Crystal; Symmetry; Case; Functional; Enthalpy of formation [eV/atom]; measured
Hg3GeSeS4; P1; -; DFT-r2SCAN; -0.28; -
BiSeI; P21/m; -; r2SCAN+rVV10; -0.47; BiSeI (Pnma): formation enthalpy = -102.4 kJ/mol (powder, 298 K, EMF with an ionic-liquid electrolyte)
cesium palladium cadmium telluride CsPd4CdTe2; P4/mmm; -; DFT-r2SCAN; -0.42; -
intermetallic La2DyAl; I4/mmm; non-spin-polarized; DFT-r2SCAN; -0.20; -